MoIr (P-6m2, #187) by GGA-PBE -> volume per atom 15 Å³ per atom; vs expt.: MoIr (Pmma): volume 14.64 Å³/atom (diffraction)
MoSiC2 (R3m, #160) by PET-MAD-S 1.6 (machine-learned potential) -> min. optical phonon freq. at Γ (imag. as negative) 178.3 cm-1
tantalum phosphide (I41md, #109), -1.5% [100] uniaxial strain by PET-OMAD-S (machine-learned potential) -> volume per atom 15 Å³ per atom
HfGeSi2O8 (I-4m2, #119) by HSE03 -> calculated minimum direct band gap 2.672 eV